Calculated properties

ordered In0.5Ga0.5N (Pmc21) by DFT-HSE06 => calculated direct band gap 1.59 eV, calculated Eg (with SOC) 1.59 eV; vs experiment: In0.5Ga0.5N (alloy, wurtzite, P63mc): band gap 1.75 eV (film, 295 K, optical absorption)